Crystal & Symmetry & System & Method & Remark & Result & lab value \\
\hline
BaMg2AuZn & I4mm & - & rev-vdW-DF2 & - & density of states N(E) averaged over approximately EF ± 0.2 eV 0.681 states/eV per atom & - \\
ZrIn2Ga & P4/mmm & - & HSE12s & - & density of states N(E) averaged over approximately EF ± 0.2 eV 0.343 states/eV per atom; Fermi-surface average of vF 7.035 10⁵ m/s & - \\
Ru2AlSi & Fm-3m & [110] axis strained by +1%, remaining dimensions unchanged & DFT-LDA & - & density of states N(E) averaged over approximately EF ± 0.2 eV 0.447 states/eV per atom; Fermi-surface average of vF 5.905 10⁵ m/s & - \\
HfMo & Fd-3m & - & HSE & - & density of states N(E) averaged over approximately EF ± 0.2 eV 0.870 states/eV per atom; Fermi-surface average of vF 6.215 10⁵ m/s & - \\
YSc2Ga2N5 & I4/mmm & on the lattice of YSc2In2N5 & GGA-PBEsol & - & density of states N(E) averaged over approximately EF ± 0.2 eV 0.057 states/eV per atom & - \\
Sn4PbGeSi2 & Cm & +3% equibiaxial strain in (001) & r²SCAN & - & density of states N(E) averaged over approximately EF ± 0.2 eV 0.114 states/eV per atom; ΔE vs. the undeformed cell 14.37 meV atom⁻¹; average of the two in-plane principal stresses (tension taken as positive) 2.445 GPa & - \\
Ag3Pd & I4/mmm & lattice parameters set to Ag3Cu values & r²SCAN & - & density of states N(E) averaged over approximately EF ± 0.2 eV 0.266 states/eV per atom; Fermi-surface average of vF 11.21 10⁵ m/s & - \\
ordered Ba2Sb0.5As0.5 & P4/mmm & - & r²SCAN+SOC & - & density of states N(E) averaged over approximately EF ± 0.2 eV 0.595 states/eV per atom & - \\
TaWS2Te2 & P3m1 & - & r²SCAN & - & density of states N(E) averaged over approximately EF ± 0.2 eV 0.532 states/eV per atom & - \\
WCrN & P4/nmm & - & SCAN & - & density of states N(E) averaged over approximately EF ± 0.2 eV 0.396 states/eV per atom & - \\
CaMn2Sb2 & P2_1/m & - & r²SCAN & doubtful: it relaxed to a cell whose proportions differ from the given one's by over 8% & density of states N(E) averaged over approximately EF ± 0.2 eV 0.347 states/eV per atom; spin polarization ratio near the Fermi energy 43.47 %; maximum site-projected spin moment 4.274 μB & CaMn2Sb2 (trigonal CaAl2Si2-type, P-3m1): ordered moment = 2.8 μB (for Mn, neutron diffraction) \\
ZrNi2Si2 & I4/mmm & - & r²SCAN & - & density of states N(E) averaged over approximately EF ± 0.2 eV 0.546 states/eV per atom & - \\